Simulation summary

PET-OMat-S (machine-learned potential) run on tetragonal SnGeTe2 (space group P4/mmm), (100)-plane biaxial strain: +2% finished: volume = 30.8 Å3/atom
PBEsol run on cristobalite silicon(IV) oxide (space group P41212) finished: GH = 37.28 GPa, E_Hill = 73.89 GPa, second-order elastic constant C11 = 67.33 GPa, second-order elastic constant C12 = 9.39 GPa, second-order elastic constant C13 = 3.76 GPa, second-order elastic constant C33 = 51.95 GPa [experiment: shear modulus 39.1 GPa (Hill average of Brillouin-scattering elastic constants), Young's modulus 65.2 GPa (single crystal, Brillouin scattering), C11 59.4 GPa (Brillouin scattering), C12 3.8 GPa (Brillouin scattering), C13 -4.4 GPa (single crystal, Brillouin scattering), C33 42.4 GPa (single crystal, Brillouin scattering)]
MACE-MPA-0 (machine-learned potential) run on monoclinic Cu2InGaSe4 (space group C2) finished: volume = 24.0 Å3/atom
LDA run on tetragonal Cs3Ca2Cl7 (space group I4/mmm) finished: me* = 0.40 m0
GLLB-SC run on HfZrO4 (space group Pc), -2.4% biaxial strain in the (001) plane, other dimensions held finished: theoretical electronic band gap = 7.34 eV
GW (G0W0@PBE) run on rutile (titanium(IV) oxide), (001)-plane biaxial strain: -1% finished: theoretical direct gap Eg,dir = 3.261 eV [experiment: unstrained TiO2 (rutile, P42/mnm): smallest direct gap 3.2 eV]
PBEsol run on Al4PAs3 (space group Pmm2), +2% biaxial strain in the (001) plane (remark: without LO-TO splitting) finished: highest-frequency Γ mode without LO–TO splitting = 403 1/cm
GW (G0W0@PBE) run on sodalite-type magnesium monoxide finished: theoretical electronic band gap = 5.33 eV [experiment: MgO (rock-salt, Fm-3m): band gap 7.8 eV (approximate)]
PET-OMat-S (machine-learned potential) run on orthorhombic TiSiO4 (titanium orthosilicate) (space group Cmmm), (010)-plane biaxial strain: +0.8% finished: strain energy Es = 2.691 meV per atom, average of the two in-plane principal stresses (tension taken as positive) = 5.654 GPa
PBEsol run on orthorhombic In4Ga2As3Sb3 (space group Amm2) finished: unit cell dimension a = 16.37 Å, b-axis length = 5.580 Å, lattice constant c = 6.289 Å, crystallographic density Dx = 6.872 g/cc, average nearest-neighbor distance = 2.740 Å, d_min(Sb–first shell) = 2.722 Å
r2SCAN run on ScIn2GaO6 (space group R3) finished: me* = 0.30 m0
rev-vdW-DF2 run on Ga6Se5S (space group Cm) finished: volume = 24.4 Å3/atom
PBEsol run on rhombohedral La2LuAlO6 (space group R-3) (remark: doubtful: it includes the strain energy of another functional's geometry) finished: ΔEf = -3.52 eV/atom
r2SCAN run on Ba3ZrSn2O9 (space group P4/mmm) (remark: without LO-TO splitting) finished: highest-frequency Γ mode without LO–TO splitting = 713 1/cm
HSEsol run on hexagonal K6MnTe4 (space group P63mc), ferromagnetic finished: theoretical electronic band gap = 2.30 eV
PBE run on cubic TaMo3C4 (space group Pm-3m) (remark: doubtful) finished: density of states within about 0.2 eV of the Fermi energy = 0.573 states/eV per atom, second-order elastic constant C11 = 673.4 GPa
r2SCAN run on trigonal Mn2PBr (space group P3m1), constrained to the Mn2PI lattice finished: largest on-site spin moment = 4.113 μ_B
PBEsol run on tetragonal HfW2VO8 (space group P-4m2) (remark: doubtful) finished: ΔEf = -2.43 eV/atom
r2SCAN run on KCoF3 (space group P4/mmm) (remark: doubtful: the run may have ended in a false, metastable or unconverged electronic or spin state) finished: theoretical electronic band gap = 0.00 eV
PBEsol run on austenitic Ni2MnGa finished: second-order elastic constant C12 = 179.3 GPa, second-order elastic constant C44 = 125.7 GPa, largest on-site spin moment = 3.179 μ_B, νH = 0.387 [experiment: C12 92 GPa (L2_1 austenite, single crystal, 300 K, near-stoichiometric, ultrasound), C44 103 GPa (L2_1 austenite, single crystal, 300 K, near-stoichiometric, ultrasound), ordered moment 2.74 μB (L2_1, for Mn, extrapolated to 0 K by fit, polarised neutron scattering)]
PBEsol run on CoNiIn2 (space group P4/mmm), -2.4% biaxial strain in the (001) plane, other dimensions held finished: total magnetic moment per atom = 0.14 μB/atom
PBEsol run on orthorhombic PtPdZn2 (space group Pmmm), (001)-plane biaxial strain: +2% finished: theoretical electronic band gap = 0.00 eV
PBE run on orthorhombic RuCo2Cu (space group Imm2), under uniaxial strain of -4.5% in the [010] direction finished: total magnetic moment per atom = 0.68 μB/atom
r2SCAN run on 2H-metallic silver, (0001)-plane biaxial strain: -3.6% finished: theoretical electronic band gap = 0.00 eV [experiment: unstrained Ag (phase not stated): band gap 0 eV (a metal, no gap)]
PBEsol run on rhombohedral NaMo6Se8 (space group R-3), (0001) plane strained biaxially by +2.4%, remaining dimensions unchanged finished: density of states within about 0.4 eV of the Fermi energy = 0.548 states/eV per atom, strain energy Es = 6.514 meV per atom, average of the two in-plane principal stresses (tension taken as positive) = 2.119 GPa
PBEsol run on orthorhombic P2Se5 (diphosphorus pentaselenide) (space group Fdd2), (100) plane strained biaxially by +2.4%, remaining dimensions unchanged finished: average nearest-neighbor distance = 2.169 Å, d_min(Se–first shell) = 2.071 Å, maximum distance from Se to its first-shell neighbors = 2.350 Å
LDA run on PbZnSSe (space group P3m1) finished: theoretical direct gap Eg,dir = 0.264 eV
PET-OMat-S (machine-learned potential) run on monoclinic Sr3Ru2S7 (space group C2/m), P = 1 GPa finished: volume = 21.6 Å3/atom
MACE-MPA-0+D3(BJ) (machine-learned potential) run on orthorhombic Sc3TaO7 (space group C2221), (010)-plane biaxial strain: +1.6% finished: volume = 12.0 Å3/atom
PET-MAD-S 1.6 (machine-learned potential) run on In2Al3NP4 (space group R3m) finished: lowest zone-center optical phonon frequency (negative if imaginary) = 41.47 1/cm
RPBE run on monoclinic Sr2RuNbO6 (space group C2/m), (001) plane strained biaxially by +1.6%, remaining dimensions unchanged finished: total magnetic moment per atom = 0.10 μB/atom
r2SCAN run on Ca2TiSnO6 (space group P4/mmm), at 12 GPa (remark: doubtful) finished: me* = 0.65 m0